Calculated properties

Task: estimate the SevenNet-0 (machine-learned potential) result for Ge5Si2C (space group P3m1).
Answer: atomic volume 19.4 Å³ per atom

Task: estimate the MACE-MPA-0 (machine-learned potential) result for tetragonal GaCuBa (space group P4/nmm, #129).
Answer: atomic volume 28.1 Å³ per atom

Experiment gives unstrained Al2Si4O11 (P-1) a volume of 13.06 Å³/atom (diffraction).
Task: estimate the rVV10 result for pyrophyllite dehydroxylate (Al2Si4O11) ((001) biaxial strain, ε = +2.25%).
Answer: atomic volume 13.7 Å³ per atom

As measured, CaMgC2O6 (R-3) has a volume of 10.72 Å³/atom (diffraction).
Q: What does r²SCAN give for dolomite CaMgC2O6 (space group R-3)?
A: The atomic volume is 10.7 Å³ per atom.

Q: What does MACE-MPA-0 (machine-learned potential) give for orthorhombic Ta4Ti4SiGe3 (space group Amm2, #38) ((100) biaxial strain, ε = +2.4%)?
A: The atomic volume is 17.7 Å³ per atom.

Q: What does HSE06+D3(BJ) give for Al3GaSe8 (space group P1)?
A: The atomic volume is 24.3 Å³ per atom.

When unstrained CdTe (F-43m) is measured, the volume is 34.01 Å³/atom (diffraction).
Q: What does Stillinger-Weber (force field) give for cinnabar-type cadmium telluride (space group P3121, #152) ([1-100] axis strained uniaxially by -0.5%)?
A: The atomic volume is 32.4 Å³ per atom.

Task: estimate the r²SCAN+SOC result for tetragonal WCdS4 (space group I41/a, #88).
Answer: atomic volume 27.1 Å³ per atom

Task: estimate the DFT-LDA result for trigonal Mg2SrP2 (space group P-3m1, #164).
Answer: atomic volume 22.3 Å³ per atom

Experiment gives Co2LiGe (Fm-3m) a volume of 11.41 Å³/atom (diffraction).
Q: What does GGA-PBEsol give for tetragonal Co2LiGe (space group I4/mmm, #139)?
A: The atomic volume is 10.5 Å³ per atom.

Q: What does r²SCAN+D3(BJ) give for orthorhombic Pd2W (space group Immm, #71) ((001) biaxial strain, ε = +2%)?
A: The atomic volume is 15.0 Å³ per atom.

Task: estimate the GGA-PBEsol result for Rb2Li2CaZnSe4 (space group C222).
Answer: atomic volume 26.8 Å³ per atom

Q: What does r²SCAN give for rhombohedral Sn3Si5 (space group R3m, #160)?
A: The atomic volume is 25.4 Å³ per atom.

Q: What does GGA-PBEsol give for cubic PtIrGe (space group F-43m, #216)?
A: The atomic volume is 15.8 Å³ per atom.

Q: What does HSE give for orthorhombic AgCuY2 (space group Amm2, #38)?
A: The atomic volume is 23.6 Å³ per atom.

Q: What does MACE-MPA-0 (machine-learned potential) give for cubic CuKCs2F6 (space group Fm-3m, #225)?
A: The atomic volume is 19.0 Å³ per atom.